Calculated properties

Measurements on Si3N4 (P63/m) find a volume of 10.39 Å³/atom (200 K, diffraction).
Q: What does PBE give for beta-trisilicon tetranitride?
A: The atomic volume is 11 Å^3/atom.

In the lab, Ge (Fd-3m) shows a volume of 22.63 Å³/atom (298 K, diffraction).
Q: What does PBE give for germanium (Ge)?
A: The atomic volume is 24 Å^3/atom.

Q: What does PBE+D3(BJ) give for TaSTe (P-6m2, No. 187)?
A: The atomic volume is 21 Å^3/atom.

Q: What does PBE+U give for Ca3Mn2InO8 (Pmm2, No. 25)?
A: The atomic volume is 12 Å^3/atom.

Task: estimate the PBEsol result for MnZnTe2 (R-3m, No. 166) ([0001] axis strained uniaxially by +2.4%).
Answer: atomic volume 22 Å^3/atom

Q: What does PBE give for Ga5As3Sb2 (R3m, No. 160)?
A: The atomic volume is 26 Å^3/atom.

Q: What does r²SCAN give for Sc5GaN6 (C2/m)?
A: The atomic volume is 11 Å^3/atom.

Q: What does PBEsol give for Laves phase KBi2?
A: The atomic volume is 35 Å^3/atom.

Q: What does PBEsol give for HfZrTi2O8 (Pmm2, No. 25)?
A: The atomic volume is 10 Å^3/atom.

Task: estimate the PBEsol result for Hf3Co4Ni2Si6 (C2/m).
Answer: atomic volume 13 Å^3/atom

Task: estimate the PBE result for InAl3Sb4 (Amm2, No. 38).
Answer: atomic volume 32 Å^3/atom

Task: estimate the PBE result for MoRu (P4/mmm).
Answer: atomic volume 15 Å^3/atom

Q: What does PET-MAD-S 1.6 (machine-learned potential) give for Rb5PI2 (P4/mmm, No. 123) (remark: doubtful: it relaxed to a cell whose proportions differ from the given one's by over 8%)?
A: The atomic volume is 58 Å^3/atom.

Task: estimate the PBE result for SnSi3O8 (C2, No. 5) (at a pressure of 10 GPa).
Answer: atomic volume 12 Å^3/atom

Task: estimate the PBEsol result for Cs2IBr (Fm-3m) (+0.8% biaxial strain in the (001) plane).
Answer: atomic volume 43 Å^3/atom

When BP (F-43m) is measured, the volume is 11.68 Å³/atom (diffraction).
Task: estimate the CHGNet 0.3.0 (machine-learned potential) result for zinc blende boron monophosphide.
Answer: atomic volume 12 Å^3/atom

When unstrained H4Pb2CuO4Cl2 (P4mm) is measured, the volume is 14.63 Å³/atom (diffraction).
Task: estimate the CHGNet 0.3.0 (machine-learned potential) result for diaboleite (H4Pb2CuO4Cl2) ((001) biaxial strain, ε = +2%).
Answer: atomic volume 16 Å^3/atom

Q: What does PBEsol give for LiMnSeTe (Cm) (-3% uniaxial strain along [100])?
A: The atomic volume is 24 Å^3/atom.

Task: estimate the vdW-DF-cx result for InGa3Se3S (P3m1, No. 156) ((0001) biaxial strain, ε = -1%).
Answer: atomic volume 25 Å^3/atom

Experimentally, NbC (Fm-3m) has a volume of 11.16 Å³/atom (diffraction).
Q: What does RPBE give for rock-salt NbC (Fm-3m)?
A: The atomic volume is 11 Å^3/atom.

As measured, TiPd (Pm-3m) has a volume of 16.08 Å³/atom (diffraction).
Q: What does AM05 give for TiPd (R-3m)?
A: The atomic volume is 15 Å^3/atom.

Q: What does rev-vdW-DF2 give for Mo3ReS8 (Pmm2, No. 25) ((010) biaxial strain, ε = -1.6%)?
A: The atomic volume is 17 Å^3/atom.

Measurements on SnO2 (P42/mnm) find a volume of 11.92 Å³/atom (diffraction).
Q: What does LAK give for rutile tin(IV) oxide?
A: The atomic volume is 12 Å^3/atom.

Task: estimate the PET-MAD-S 1.6 (machine-learned potential) result for In4SbAs3 (P-43m, No. 215).
Answer: atomic volume 30 Å^3/atom

When NdAu2Si2 (I4/mmm) is measured, the volume is 18.63 Å³/atom (diffraction).
Task: estimate the MACE-MPA-0 (machine-learned potential) result for NdAu2Si2 (I4/mmm, No. 139) (remark: not the ground state).
Answer: atomic volume 19 Å^3/atom

In experiments on K3InCl6 (P21/c) at ambient pressure, the volume is 27.65 Å³/atom (295 K, diffraction).
Task: estimate the PET-MAD-S 1.6 (machine-learned potential) result for K3InCl6 (Fm-3m, No. 225) (at a pressure of 1.5 GPa).
Answer: atomic volume 30 Å^3/atom

Q: What does vdW-DF2 give for B2NP (P-6m2, No. 187)?
A: The atomic volume is 13 Å^3/atom.

When SiS2 (I-42d) is measured, the volume is 21.34 Å³/atom (diffraction).
Q: What does r²SCAN give for SiS2 (P6222)?
A: The atomic volume is 26 Å^3/atom.

Task: estimate the PBEsol result for Hf3ZrTi2N6 (P-1, No. 2) (remark: doubtful: it relaxed to a cell whose proportions differ from the given one's by over 8%).
Answer: atomic volume 11 Å^3/atom

Q: What does PBE give for RuCoAl2 (Fm-3m, No. 225)?
A: The atomic volume is 13 Å^3/atom.

Task: estimate the PBEsol result for HfTiN (Pm, No. 6).
Answer: atomic volume 14 Å^3/atom

Experiment gives Si (Fd-3m) a volume of 20.02 Å³/atom (298 K, diffraction).
Task: estimate the r²SCAN result for R8 elemental silicon (R-3, No. 148).
Answer: atomic volume 18 Å^3/atom